DFT results

When SrAg4PSb (space group R3m) (-2% biaxial strain in the (0001) plane) is calculated with PET-OMat-S (machine-learned potential), the volume is 21.6 Å³ per atom.
We ran GGA-PBE on Sn2Si3CGe4 (space group R3m) and found that its volume is 22.3 Å³ per atom.
When GeY2Sb2Te7 (space group P3m1) ((0001) biaxial strain, ε = -1.5%) is calculated with rev-vdW-DF2, the volume is 31.4 Å³ per atom.
We ran GGA-PBE on Hf3ZrS8 (space group P-4m2) (at 12 GPa) and found that its volume is 18.6 Å³ per atom.
When Cs2ZnBr4 (space group Pnma) (uniaxially strained by +1% along [010]) is calculated with PET-MAD-S 1.6 (machine-learned potential), the volume is 38.5 Å³ per atom. Experiment gives unstrained Cs2ZnBr4 (Pnma) a volume of 38.24 Å³/atom (diffraction).
When AuInSeTe (space group P3m1) (at 2 GPa) is calculated with PBE+D3, the volume is 29.7 Å³ per atom.
We ran GGA-PBEsol on Co4B3 (space group C2/c) and found that its volume is 8.0 Å³ per atom.
We ran PBE+U on Li3Fe4NiO8 (space group C2/m) and found that its volume is 9.4 Å³ per atom.